Calculated properties

monoclinic Pt₂ZrSSe₅ (space group Cm, No. 8) by HISS -> computed band gap 1.31 eV
hexagonal VLiTe₂ (space group P6₃/mmc, No. 194) by B1WC -> computed band gap 0.97 eV
hexagonal GaNiO₃ (space group P6₃/mmc, No. 194), -0.5% biaxial strain in the (11-20) plane by HSEsol (remark: doubtful) -> computed band gap 1.08 eV
rhombohedral LiRb₂Cs₃Sb₂ (space group R-3m, No. 166) by evGW@r2SCAN -> computed band gap 2.11 eV
zinc-blende GaAs (space group F-43m), +3% uniaxial strain along [001] by r2SCANh -> computed band gap 1.25 eV [observed: unstrained GaAs (F-43m): band gap = 1.42 eV (298 K, direct)]
trigonal B₂AsP (space group P3m1, No. 156), 1 + 1 superlattice by DD-RSH-CAM -> computed band gap 1.70 eV
rhombohedral In₄CdAs₄S (space group R3m, No. 160), on the lattice of CdIn4Sb4S by LDA -> computed band gap 0.00 eV
monoclinic Cd₃BeTe₄ (space group Cm, No. 8) by RS-DDH -> computed band gap 1.81 eV
ScCo4Zn (space group F-43m), +4.5% uniaxial strain along [111] by LDA -> computed band gap 0.00 eV
trigonal AlGa₅N₂Sb₄ (space group P3m1, No. 156) by rVV10 -> computed band gap 0.00 eV
rhombohedral Li₂NaSb (space group R3m, No. 160) by B3PW91 -> computed band gap 1.54 eV
trigonal SrBa₂S₃ (space group P-3m1, No. 164) by WC -> computed band gap 2.07 eV
ScGaBi2S6 (space group Pm) by HSE06 -> computed band gap 1.54 eV
trigonal Al₃Ir₂ (space group P-3m1, No. 164) by LDA -> computed band gap 0.00 eV
trigonal Zn₂MgF₆ (space group P-31m, No. 162), at 12 GPa by PBEsol+D3(BJ) -> computed band gap 4.65 eV
rhombohedral Hg₅SSeTe₃ (space group R3m, No. 160) by LDA -> computed band gap 0.00 eV
tetragonal Mg₂Hg₂Se₃Te (space group P-4m2, No. 115), -1.6% biaxial strain in the (100) plane by HSE06 -> computed band gap 0.95 eV
Sb2SO6 (space group C2/c) by RS-DDH -> computed band gap 5.15 eV
trigonal TiBaP₂O₈ (space group P-3m1, No. 164) by DD-PBE0 -> computed band gap 5.27 eV [observed: TiBaP2O8 (phase not stated): band gap = 3.8 eV (298 K)]
rhombohedral PbSrTe₂ (space group R-3m, No. 166), on the lattice of SrCaTe2 by B3LYP -> computed band gap 2.59 eV
hexagonal InCu₃Ag₂ (space group P-62m, No. 189) by r2SCAN -> computed band gap 0.00 eV
SnO2 (space group P1) by HISS -> computed band gap 5.17 eV [observed: SnO2 (tetragonal, P42/mnm): band gap = 3.6 eV]
rhombohedral ZnMgSSe (space group R3m, No. 160), -1.6% biaxial strain in the (10-10) plane by HSE06 -> computed band gap 3.06 eV
CaCdZn2S4 (space group Amm2), +1.5% uniaxial strain along [100] by r2SCAN -> computed band gap 2.17 eV
tetragonal BAl₄Sb₅ (space group I-4, No. 82) by HSEsol -> computed band gap 1.53 eV
trigonal MgO (space group P3m1, No. 156), +3.6% shear strain between [1-100] and [11-20] by r2SCAN -> computed band gap 4.28 eV [observed: unstrained MgO (NaCl type, Fm-3m): band gap = 8.0 eV]
monoclinic InCl₂Br (space group Cm, No. 8) by HSE06+D3 -> computed band gap 4.36 eV
M'-TaYO₄ by DD-PBE0 -> computed band gap 6.26 eV [observed: band gap = 5.1 eV (powder, absorption edge and luminescence excitation)]
NbIr3 (space group Pm-3m), +2.25% biaxial strain in the (001) plane by AM05 -> computed band gap 0.00 eV
rhombohedral InScC (space group R-3m, No. 166), on the lattice of ScInO by HISS -> computed band gap 0.00 eV
CuAu-type InCuSe₂ by revPBE0 -> computed band gap 1.35 eV [observed: InCuSe2 (I-42d): band gap = 1.01 eV]
tetragonal YLaSbN₂ (space group I4mm, No. 107) by HSE06 -> computed band gap 0.00 eV